{"formula": "Sc2Fe3Al", "sg": "P63/mmc", "case": "(10-10) surface, 12.9 Å film", "xc": "DFT (r2SCAN)", "average DOS within approximately ±0.2 eV of the Fermi level [states/eV per atom]": 0.841, "spin polarization ratio near the Fermi energy [%]": -26.78, "maximum local spin moment [μ_B]": 2.836}
{"formula": "Al3BN2P2", "sg": "P3m1", "case": "(11-20) surface, 6.6 Å film", "xc": "vdW-DF-cx", "remark": "doubtful: it includes the strain energy of another functional's geometry", "surface energy [J/m2]": 0.98}
{"formula": "Y2ScIn3Se6", "sg": "C2/m, No. 12", "case": "(010) facet, 12.0 Å slab", "xc": "MS1", "calculated lowest direct bandgap [eV]": 1.363}
{"formula": "Sr2HfTe4", "sg": "Pbam, No. 55", "case": "(100) facet, 8.2 Å slab", "xc": "HSE12s", "calculated band gap [eV]": 1.64}
{"formula": "LuMn2Ge2", "sg": "I4/mmm", "xc": "DFT (r2SCAN)", "average DOS within approximately ±0.2 eV of the Fermi level [states/eV per atom]": 0.552, "spin polarization ratio near the Fermi energy [%]": -4.32, "maximum local spin moment [μ_B]": 2.715, "experimental value": "ordered moment 2.32 μB (polycrystal, for Mn, 2 K, neutron powder diffraction)"}
{"formula": "CaAuBiSe3", "sg": "P2_1/m, No. 11", "case": "(010) facet, 8.1 Å slab", "xc": "DFT (PBEsol)", "electron affinity χ [eV]": 3.88}
{"formula": "SrMg6La5", "case": "thin film exposing the (001) face, roughly 8 Å in thickness, corresponding to a {110} face of the cubic parent", "xc": "HISS", "calculated band gap [eV]": 0.00}
{"formula": "Hf3Zr2Nb2N7", "sg": "R3m, No. 160", "case": "Bi atom occupying a Nb lattice site (site 2 of 2), 25% Bi-doped", "xc": "DFT (PBEsol)", "average DOS within approximately ±0.4 eV of the Fermi level [states/eV per atom]": 0.321}
{"formula": "MoVSeTe3", "sg": "C2/m", "case": "sheet, 3 layers", "xc": "hybrid DFT (HSE06)", "remark": "doubtful", "WF [eV]": 5.36}
{"formula": "Co2NiCu", "sg": "P3m1, No. 156", "case": "(11-20) facet, 3.7 Å slab", "xc": "DFT (r2SCAN)", "WF [eV]": 4.41}
{"formula": "Ca2RhN2", "sg": "I4/mmm, No. 139", "case": "(001) facet, 18.4 Å slab", "xc": "DFT (r2SCAN)", "surface energy [J/m2]": 0.89}
{"formula": "TaV4Mo5", "sg": "P4/mmm, No. 123", "xc": "DFT (PBEsol)", "C33 [GPa]": 406.0, "C44 [GPa]": 50.86, "ν_VRH": 0.362, "longitudinal acoustic velocity (polycrystalline average) [km/s]": 5.861, "speed of sound (shear waves, polycrystal) [km/s]": 2.725, "ΘD (elastic) [K]": 374.7}
{"formula": "CoSn", "sg": "Pm-3m", "xc": "SevenNet-0 (machine-learned potential)", "V/N [A^3/atom]": 15.5}
{"formula": "Ti3Cu4In", "sg": "P4/mmm, No. 123", "xc": "DFT (r2SCAN)", "average DOS within approximately ±0.4 eV of the Fermi level [states/eV per atom]": 0.645, "spin polarization ratio near the Fermi energy [%]": 11.67, "maximum local spin moment [μ_B]": 0.962}
{"formula": "La3Pt2In3", "sg": "P-62m, No. 189", "case": "Ca atom occupying a La lattice site, 1-in-9 replacement", "xc": "DFT (PBEsol)", "substitution energy E_sub [eV]": 0.46}
{"formula": "HgSb2SeSCl2", "sg": "Cm, No. 8", "xc": "DFT (PBEsol)", "ΘD (elastic) [K]": 137.5}